We ran r²SCAN+SOC on CeRuSbO (P4/nmm) (cell parameters taken from CeRuAsO) and found that its calculated band gap is 0.00 eV.
When IrCu$_{5}$ (R32) (biaxially strained by -2.25% in the (10-10) plane) is calculated with HSE12s, the calculated band gap is 0.00 eV.
When magnesium metagermanate (P2$_{1}$/m) (under an applied pressure of 4 GPa) is calculated with OFR2, the calculated band gap is 3.39 eV. In experiments on MgGeO3 (Pbca) at ambient pressure, the optical gap is 5.68 eV (polycrystal, 295 K, diffuse reflectance).
When C8H12O4 (P-1) (at 2 GPa) is calculated with HSE06+D3(BJ), the calculated band gap is 4.98 eV.
When C12H36Cl12O6S6Tc3 (P-1) (at 3 GPa) is calculated with HSE, the calculated band gap is 2.92 eV.
We ran rev-vdW-DF2 on AlBiS (C2/m) and found that its calculated band gap is 0.58 eV.
We ran B3PW91 on Cu$_{2}$CdSiTe$_{4}$ (Ama2) and found that its calculated band gap is 1.56 eV.
We ran MS-PBEl on CrZn (P4/mmm) (remark: not the ground state; doubtful) and found that its calculated band gap is 0.00 eV.
We ran r²SCAN on Na$_{2}$Li$_{2}$SrP$_{2}$ (R-3m) and found that its calculated band gap is 1.51 eV.
When antifluorite rubidium(I) oxide (under an applied pressure of 1 GPa) is calculated with GW (G₀W₀@HSE06), the calculated band gap is 3.39 eV.
When Ru$_{4}$Pd$_{4}$Ni (I4/mmm) ([001] axis strained uniaxially by +3%) is calculated with TASK, the calculated band gap is 0.00 eV.
We ran GGA-PBEsol on Cr8Ta (I4/mmm) and found that its calculated band gap is 0.00 eV.